DFT results

GGA-PBEsol gives YInN$_2$ (space group No. 166) (remark: without LO-TO splitting) a highest zone-center phonon of 544 cm⁻¹. PET-OMAD-S (machine-learned potential) predicts that MgZnO$_2$ (space group No. 187) (+1.6% [0001] uniaxial strain, lateral dimensions fixed) (remark: without LO-TO splitting) has a highest zone-center phonon of 506 cm⁻¹. In the lab, InGaO3 (β-Ga2O3 type, C2/m) shows a band gap of 3.3 eV (approximate). PBE0@PBE predicts that hexagonal InGaO$_3$ has a computed band gap of 3.86 eV. optB88-vdW predicts that Ge$_2$VSbSe$_5$ (space group No. 156) has a magnetic moment of 0.22 μB per atom. As measured, CoFe0.5Al0.5 (Pm-3m) has an ordered moment of 2.68 μB (film, 10 nm, for Fe, 300 K, XMCD sum rules). PW91 predicts that full-Heusler Co$_2$FeAl has a mean Fermi velocity of 6.462 10⁵ m/s and a largest spin moment on one atom of 2.759 μB. GGA-PBE gives KLaTi$_2$O$_6$ (space group No. 225) an energy relative to the Amm2 order of 56.21 meV/atom. LAK predicts that WTaSi$_2$ (space group No. 26) has a density of states within about 0.2 eV of the Fermi level of 0.504 states/eV per atom. Experiment gives LuTaO4 (phase not stated) at ambient pressure a density of 9.75 g/cm³. GGA-PBEsol gives LuTaO$_4$ (space group No. 115) (under 3 GPa) a lattice constant a of 3.515 Å, a lattice constant c of 5.188 Å, a density of 10.88 g/cm³, a mean distance to the nearest neighbour of 2.066 Å and a mean distance from the Lu site to its 4 nearest neighbours of 2.120 Å. PET-OMat-S (machine-learned potential) predicts that MgFeSe2 (space group Cm) (remark: without LO-TO splitting) has a highest zone-center phonon of 292 cm⁻¹. LDA gives La2RuTiO6 (space group Fm-3m) a lattice constant a of 7.757 Å, a density of 7.439 g/cm³ and a mean distance to the nearest neighbour of 2.079 Å. PET-OMAD-S (machine-learned potential) predicts that Al2Ga2P3As (space group Pm) (-0.8% uniaxial strain along [100]) has an energy relative to the unstrained cell of 0.604 meV/atom and a uniaxial stress, positive in tension of -1.160 GPa. PET-OMat-S (machine-learned potential) gives Sn$_5$SiGe$_6$ (space group No. 157) ((0001) in-plane biaxial strain of +1%) a volume of 28.9 Å³ per atom. PET-MAD-S 1.6 (machine-learned potential) gives TlCuTiN$_2$ (space group No. 115) a shear modulus (Hill average) of 32.02 GPa, a Young's modulus (Hill average) of 84.20 GPa, an elastic constant C11 of 163.0 GPa, an elastic constant C12 of 93.70 GPa, an elastic constant C13 of 36.71 GPa and an elastic constant C33 of 85.69 GPa. GGA-PBEsol gives SnSi$_4$C$_3$Ge$_2$ (space group No. 156) (under 2.5 GPa) a volume of 14.9 Å³ per atom. GFN1-xTB (tight binding) gives As$_2$AlB$_3$N$_6$ (space group No. 156) (under 2 GPa) a volume of 10.1 Å³ per atom. GGA-PBEsol predicts that a sheet of NbTeSe (remark: without LO-TO splitting) has a highest zone-center phonon of 276 cm⁻¹. LDA predicts that GeSi$_5$C$_5$Sn (space group No. 143) has a computed smallest direct gap of 1.802 eV. GGA-PBE gives TaSnS8 (space group P422) a density of 4.131 g/cm³, a mean distance to the nearest neighbour of 2.233 Å, a lattice constant a of 5.570 Å, a lattice constant c of 7.205 Å and a mean distance from the Sn site to its 8 nearest neighbours of 2.917 Å. PET-OMat-S (machine-learned potential) gives In$_2$AlAsSb$_2$ (space group No. 22) a volume of 25.2 Å³ per atom. GGA-PBE predicts that YSc$_4$N$_5$ (space group No. 166) (remark: doubtful: it includes the strain energy of another functional's geometry) has a formation energy of -1.86 eV per atom. GGA-PBEsol gives Cd$_3$Mg$_3$S$_5$Se (space group No. 156) a hole mass (harmonic mean over directions) of 0.487 m_e. MACE-MPA-0 (machine-learned potential) gives AgPtCu$_2$Al$_8$ (space group No. 21) a shear modulus (Hill average) of 32.93 GPa and a Young's modulus (Hill average) of 90.11 GPa. PET-OMat-S (machine-learned potential) predicts that Pt3NiAl4 (space group R3) (+1.5% uniaxial strain along [11-20]) has an energy relative to the unstrained cell of 1.996 meV/atom and a uniaxial stress, positive in tension of 2.948 GPa. HSE predicts that half-Heusler ZrCoSb (lattice fixed to that of ZrCoBi) has a computed smallest direct gap of 2.478 eV and a largest spin moment on one atom of 0.000 μB. GGA-PBEsol predicts that YSeH (space group No. 187) (uniaxial strain ε = -1.2% along [11$\bar{2}$0]) has an energy relative to the unstrained cell of 1.389 meV/atom and a uniaxial stress, positive in tension of -2.054 GPa. When MnSbSe2I (C2/m) is measured, a = 13.319, b = 4.036, c = 10.105 Å (153 K, X-ray diffraction, on the paper's own axes). GGA-PBE gives MnSbSe$_2$I (space group No. 12) ((001) in-plane biaxial strain of +4.5%) a lattice constant a of 14.09 Å, a lattice constant b of 4.244 Å, a lattice constant c of 9.945 Å, a density of 5.171 g/cm³, a mean distance to the nearest neighbour of 2.685 Å and a shortest distance from Se to its first shell of neighbours of 2.609 Å. PBE+D3(BJ) predicts that VSnS$_4$ (space group No. 156) ((0001) in-plane biaxial strain of -2.25%, no out-of-plane cell relaxation) has a mean distance to the nearest neighbour of 2.448 Å, a shortest distance from S to its first shell of neighbours of 2.384 Å and a longest distance from S to its first shell of neighbours of 2.512 Å. r²SCAN predicts that BaSrMn$_2$O$_6$ (space group No. 187) (+2.4% [1$\bar{1}$00] uniaxial strain, lateral dimensions fixed) (remark: not the ground state) has a largest spin moment on one atom of 2.812 μB, an energy relative to the unstrained cell of 3.309 meV/atom and a uniaxial stress, positive in tension of 3.625 GPa. r²SCAN predicts that KVS$_2$ (space group No. 160) (lattice fixed to that of KVSe$_2$) has a largest spin moment on one atom of 1.930 μB. MACE-MPA-0 (machine-learned potential) gives W2SeO9 (space group Cmmm) a lowest optical phonon at the zone centre (negative if imaginary) of -264.1 cm⁻¹. rVV10 gives WMoO$_6$ (space group No. 26) (uniaxial strain ε = +0.5% along [010]) an energy relative to the unstrained cell of 0.174 meV/atom and a uniaxial stress, positive in tension of 0.870 GPa. LDA predicts that TiRuCo2Si8 (space group P2/m) (at 4 GPa) has a density of states within about 0.4 eV of the Fermi level of 0.350 states/eV per atom.